Experiment gives unstrained BP (zinc blende, F-43m) a highest zone-centre phonon of 794 cm⁻¹ (300 K, Raman scattering). We ran GGA-PBE on wurtzite boron phosphide (uniaxial strain ε = -3% along [11-20]) (remark: without LO-TO splitting) and found that its highest optical phonon frequency at Γ is 831 1/cm.

We ran GGA-PBE on Li2TaNbO6 in R3 (remark: doubtful) and found that its electron effective mass m* is 1.25 m_0.

We ran HSE06 hybrid DFT on a 2D sheet of InGaSeTe and found that its calculated E_gap is 1.2 eV.

We ran GGA-PBE on a sheet of BiSBr (-1.5% biaxial strain in its plane) and found that its E_vac − E_CBM is 4.8 eV.

When potassium niobate in Pm-3m (strained +1.5% in shear between [001] and [110]) is calculated with GGA-PBEsol, the mean nearest-neighbor separation is 2.154 Å, the shortest K–neighbor distance in the first coordination shell is 2.802 Å and the maximum first-shell bond length around potassium is 2.832 Å.

When wurtzite germanium carbide in P6_3mc is calculated with DFT-LDA (remark: doubtful: it includes the strain energy of another functional's geometry), the ΔE_f is 0.4 eV per atom.

We ran PET-OMAD-S (machine-learned potential) on YScAlN3 in C2/m (at 3 GPa) and found that its average volume per atom is 11 Å^3/atom.

When Na3Mn2SbO6 in C2/m is calculated with PBE+U, the magnetic moment is 0.0 μB per atom.

When CoNiSi4 in R-3m (uniaxial [11-20] strain of +1.5%, laterally clamped) is calculated with GGA-PBE, the mean nearest-neighbor separation is 2.317 Å, the shortest Ni–neighbor distance in the first coordination shell is 2.349 Å and the maximum first-shell bond length around nickel is 2.375 Å.

When CoAg in P6_3/mmc (without spin polarization) is calculated with GGA-PBE, the average volume per atom is 14 Å^3/atom.

We ran GGA-PBE on Mg4SnSiO8 in F-43m (ε_biax = -1.5% in the (001) plane) (remark: without LO-TO splitting) and found that its highest optical phonon frequency at Γ is 772 1/cm.

When TiRuO4 in P2_1/c ((010) plane strained biaxially by +3%, remaining dimensions unchanged) is calculated with MACE-MPA-0 (machine-learned potential), the strain energy is 28.64 meV per atom and the mean in-plane stress (negative in compression) is 14.22 GPa.